Computed values

crystal & symmetry & system & theory & remark & result & measured \\
\hline
Ba4SbTe2Cl & I4/mmm & - & SevenNet-l3i5 (machine-learned potential) & - & B_0 27 GPa & - \\
MgTiAuAg & F-43m & - & PBEsol & - & lowest optical-branch frequency at the BZ center (negative for an imaginary mode) 85.76 1/cm; electron-phonon mass enhancement parameter λ 0.305; mean free path l_e of conduction electrons at 300 K 5.562 nm & - \\
SrAl2TiO6 & R-3 & - & r²SCAN & without LO-TO splitting & maximum zone-center phonon frequency (no LO-TO splitting) 679 1/cm & - \\
Ba2LuAuO6 & Fm-3m & - & HSE06 & - & calculated direct gap E_g,dir 3.100 eV & - \\
zirconium(IV) selenide & R-3m & -1.5% isotropic strain within the (0001) plane & HSEsol & - & calculated direct gap E_g,dir 1.733 eV & unstrained ZrSe2 (P-3m1): smallest direct gap 1.61 eV \\
ordered BaAgBiSe0.5S2.5 & Pm & - & MS2 & - & calculated electronic band gap 1.29 eV & - \\
LiIn2SbTe2 & I-4m2 & - & CAM-B3LYP & - & atomic volume 33.8 Å3/atom & - \\
CsCl-type iron monoaluminide & - & - & PBEsol & without LO-TO splitting & maximum zone-center phonon frequency (no LO-TO splitting) 360 1/cm & - \\
ordered SnS0.2Te0.8 & C2/m & - & r²SCAN & - & formation energy -0.27 eV atom⁻¹ & - \\
ordered AlP0.4As0.6 & I-4m2 & ε_biax = +2% in the (110) plane, all other strains zero & HSE06 & - & calculated direct gap E_g,dir 2.250 eV & - \\
VFeF6 & R-3 & - & HSE12 & - & atomic volume 13.4 Å3/atom & - \\
Cu2ZrAs2 & P-3m1 & - & SG4 & - & lowest optical-branch frequency at the BZ center (negative for an imaginary mode) 85.72 1/cm & - \\
TiHfSb & I4/mmm & - & PBEsol & - & formation energy -0.43 eV atom⁻¹ & - \\
MgZn2CdS2Se2 & Pm & - & r²SCAN & - & lowest optical-branch frequency at the BZ center (negative for an imaginary mode) 50.69 1/cm; mean electronic dielectric constant ε_∞ 5.381; n_∞ (orientational average) 2.320 & - \\
Ge3O4 & P21/c & ε_[001] = +1.5%, uniaxial & optB88-vdW & - & strain energy 1.092 meV per atom; applied uniaxial stress (σ > 0 for tension) 1.738 GPa & - \\
YPt3Ga4 & P4/mmm & - & HSE06 & - & electronic density of states near the Fermi level (within about 0.2 eV) 0.385 states/eV per atom & - \\